Simulation summary

PBEsol predicts that the (11-20) face of ZnCd2MgO4 (P3m1, trigonal) (t_film = 8.5 Å) has a mean distance to the nearest neighbour of 2.014 Å, a distance between the film's outermost nuclei of 7.413 Å and a shortest distance between two atoms of 1.873 Å. PBEsol predicts that the (100) surface of PdSeS (Pca21) (8.7 Å film) has a surface energy of 0.62 J/m². rSCAN predicts that a neutral Ag vacancy (next to 6 Ag and 3 Se) in KAg3Se2 (C2/m) (36-atom cell) has a calculated widest gap near the Fermi level of 0.430 eV and a calculated gap between filled and empty levels of 0.000 eV. Experimentally, undoped KAg3Se2 (C2/m) has a band gap of 1.0 eV (powder, UV-vis spectroscopy). PBEsol gives the (10-10) face of Sn3SeTe2 (P-3m1, trigonal) (t_film = 15.1 Å) a mean distance to the nearest neighbour of 2.938 Å, a distance between the film's outermost nuclei of 14.01 Å and a shortest distance between two atoms of 2.788 Å.